DFT results

With PET-OMAD-S+D3(BJ) (machine-learned potential), we obtain for tetragonal ordered Ga0.25Al0.75N in P-4m2 (-3.6% biaxial strain in the (001) plane, other dimensions held) an energy difference ΔE with respect to the unstrained lattice of 40.62 meV atom⁻¹ and a mean in-plane normal stress in the tension-positive convention of -18.54 GPa.
With r²SCAN0, we obtain for rhombohedral CsI3 in R-3m a computed bandgap of 3.46 eV. As measured, CsI3 (Pnma) has a band gap of 1.79 eV (single crystal).
Calculations on BaPd5 in P6/mmm with DFT-LDA yield a computed bandgap of 0.00 eV.
Calculations on hexagonal Mg2LaCdP3 in P63/mmc (on the lattice of Mg2LaZnP3) with DFT (PBEsol) (remark: doubtful: the smearing may have much effect on the result; without LO-TO splitting) yield a highest phonon wavenumber at q = 0 (without LO–TO splitting) of 370 1/cm.
Calculations on hexagonal Mg4IrCuSn2 in P-6m2 with r2SCAN meta-GGA yield an enthalpy of formation of -0.28 eV/atom.
With DFT-LDA, we obtain for orthorhombic SnGe2C2 in Imm2 an enthalpy of formation of 1.13 eV/atom.
With DFT (PBEsol), we obtain for tetragonal ordered Cd0.8Zn0.2Se0.2Te0.8 in I-4m2 (-2.25% biaxial strain in the (001) plane, other dimensions held) (remark: without LO-TO splitting) a highest phonon wavenumber at q = 0 (without LO–TO splitting) of 194 1/cm.
With DFT (PBEsol), we obtain for K2CdGeSe4 in I-42m an elastic Debye temperature θD of 183.0 K.
Calculations on Heusler Co2MnGa (+4.5% uniaxial strain along [111], other dimensions held) with WC yield a magnetization M of 1.03 μB/atom. When unstrained Co2MnGa (L21, Fm-3m) is measured, the saturation moment per atom is 1.01 μB (spontaneous magnetisation at 4.2 or 5 K).
Calculations on orthorhombic HfTi2Rh2NiAl3 in Amm2 with DFT (PBEsol) yield a bulk elastic modulus of 165 GPa.
With MACE-MPA-0 (machine-learned potential), we obtain for MgAl2SiO6 in R-3 an arithmetic mean of the Voigt and Reuss shear moduli of 131.5 GPa, a Hill Young's modulus EH of 323.4 GPa, a C11 of 422.1 GPa, a C12 of 124.8 GPa, a C13 of 72.55 GPa and a C33 of 414.2 GPa.
Calculations on Ti2Si in P4/nmm with PET-OMat-S (machine-learned potential) yield a relative energy vs. the P-62m polymorph of 38.98 meV atom⁻¹.
With r2SCAN meta-GGA, we obtain for monoclinic Na4AuIBrCl in P2/m (-1.6% uniaxial strain along [001]) (remark: without LO-TO splitting) a highest phonon wavenumber at q = 0 (without LO–TO splitting) of 198 1/cm.
With GW (G₀W₀@r²SCAN), we obtain for β-RbSiH3 a computed bandgap of 4.04 eV.
With DFT (PBEsol), we obtain for hexagonal VZn2 in P6/mmm (remark: not the ground state; doubtful) an elastic Debye temperature θD of 492.7 K.
With vdW-DF, we obtain for monoclinic ordered Sr0.5Ca0.5Al2O4 in Pm a volume of 11.4 Å^3/atom.
With DFT (PBEsol), we obtain for tetragonal Li3SbS4 in I-42m a lowest zone-center optical phonon frequency (negative if imaginary) of 94.24 1/cm, a relative permittivity εr (electronic contribution, averaged over directions) of 4.764 and a polarization-averaged long-wavelength refractive index of 2.183.
With DFT (PBEsol), we obtain for rhombohedral BaPbSe2 in R-3m a C13 of 37.74 GPa, a C33 of 67.45 GPa, a C44 of 37.93 GPa, a Poisson's ratio (Hill) of 0.280, an isotropic aggregate VP of 3.456 km s⁻¹ and a polycrystalline transverse sound velocity of 1.909 km s⁻¹.
Calculations on tetragonal Ca2Zn2OSe2F2 in I4/mmm with r2SCAN meta-GGA (remark: doubtful: two programs disagree under PBEsol) yield an optical birefringence (extraordinary minus ordinary) of -0.202.
With PBE0@PBE, we obtain for hexagonal ordered Si0.5Sn0.5 in P63mc (at 2 GPa) a computed bandgap of 1.45 eV.
Calculations on orthorhombic In2GaAsBi2 in Imm2 with r2SCAN meta-GGA yield a volume of 32.7 Å^3/atom.
With r2SCAN meta-GGA, we obtain for rhombohedral In2Ga5P7 in R3m a volume of 21.8 Å^3/atom.
With SevenNet-l3i5 (machine-learned potential), we obtain for monoclinic Sr2YAgS4 in P2/m an arithmetic mean of the Voigt and Reuss shear moduli of 24.42 GPa, a Hill Young's modulus EH of 64.23 GPa, a Poisson's ratio (Hill) of 0.315, an isotropic aggregate VP of 4.625 km s⁻¹, a polycrystalline transverse sound velocity of 2.403 km s⁻¹ and an elastic Debye temperature θD of 275.5 K.
With DFT (PBEsol), we obtain for tetragonal ordered Cs0.5Rb0.5SrP in P4mm (on the lattice of CsRbSr2As2) (remark: without LO-TO splitting) a highest phonon wavenumber at q = 0 (without LO–TO splitting) of 182 1/cm.
Calculations on monoclinic ordered Al0.5In0.5P0.25As0.25Sb0.5 in Cm with MACE-MPA-0 (machine-learned potential) yield a volume of 28.5 Å^3/atom.
Calculations on Hf2Mo in Cmcm (+2% uniaxial strain along [010]) with DFT (PBEsol) (remark: without LO-TO splitting) yield a highest phonon wavenumber at q = 0 (without LO–TO splitting) of 180 1/cm.
Calculations on orthorhombic Mn3FeNi2Al6 in Cmmm with DFT (PBEsol) yield a Ni–neighbour distance averaged over the 8 closest atoms of 2.467 Å.
With DFT (PBEsol), we obtain for CoNiGeSi3 in R3m (+0.8% uniaxial strain along [0001]) a volume of 13.2 Å^3/atom.
With r2SCAN meta-GGA, we obtain for tetragonal Nb2Ni3RhAl6 in I4mm (at 20 GPa) (remark: without LO-TO splitting) a highest phonon wavenumber at q = 0 (without LO–TO splitting) of 430 1/cm.
Calculations on rhombohedral La2Ru3Co in R-3m with r2SCAN meta-GGA yield a volume of 18.4 Å^3/atom.
Calculations on TlAlPAs in R3m with DFT (PBEsol) yield an enthalpy of formation of -0.11 eV/atom.
With AM05, we obtain for tetragonal V3Al in P4/mmm a volume of 13.5 Å^3/atom.